Simulation summary

crystal; space group; system; method; V/N [Å^3/atom]; observed
Hf2Ni6Pt; C2/m, monoclinic; -; DFT (r2SCAN); 13.2; -
CaPb7Ti12O32; Cm; -; HSE06+D3; 13.1; -
Er3PdSn3; C2/m, monoclinic; -; DFT (r2SCAN); 24.5; -
beryllium diphosphide; I4_1/amd, tetragonal; -; DFT (r2SCAN); 15.7; -
PbMg16Ti7O32; C2, monoclinic; -; r²SCANh; 10.8; -
rubidium cyanamide; C2/m, monoclinic; -; r²SCAN+rVV10; 20.1; -
Ag11CuV12F72; C2/m; -; DFT (r2SCAN); 14.8; -
Sr3Ga2P4; C2/c; -; hybrid DFT (HSE06); 24.9; -
Ruddlesden–Popper Sr3Ti2O7; -; -; r²SCAN+U; 12.9; volume = 12.92 Å³/atom (diffraction)
BiGaO4; I4_1md, tetragonal; NSP calculation; r²SCAN+U+rVV10; 11.7; -
Ag2CdSiSe2S2; Pc, monoclinic; -; hybrid DFT (HSE06); 24.2; -
YZr2N3; P-3m1, trigonal; -; DFT-LDA; 12.2; -
Pb2CdTeO6; P2_1/c, monoclinic; -; DFT (r2SCAN); 14.2; -
Zr3As; P4_2/n, tetragonal; -; DFT (r2SCAN); 20.8; -
NdNi2As2; I4/mmm, tetragonal; -; DFT (r2SCAN); 16.6; NdNi2As2 (P4/nmm): volume = 16.15 Å³/atom (diffraction)
Ac4GeTe3; Cmmm, orthorhombic; -; DFT (PBEsol); 35.6; -
NdBiO4; C2/c, monoclinic; -; DFT (r2SCAN); 14.2; -
SrCa5O6; C2/m, monoclinic; -; hybrid DFT (HSE06); 14.4; -
CsYZnTe3; Cmcm, orthorhombic; -; DFT (r2SCAN); 36.9; volume = 35.46 Å³/atom (153 K, diffraction)
Hg4Zn8O11(OH); P1, triclinic; NSP calculation; DFT (r2SCAN); 13.1; -
Pr7Pt3; P63mc; -; DFT (r2SCAN); 29.7; -
In5SnSb3Te; P1, triclinic; -; DFT (r2SCAN); 35.8; -
DyAgTe2; P-421m; -; hybrid DFT (HSE06); 29.7; -
Mn4Sb3Te; P-6m2, hexagonal; -; DFT (r2SCAN); 22.6; -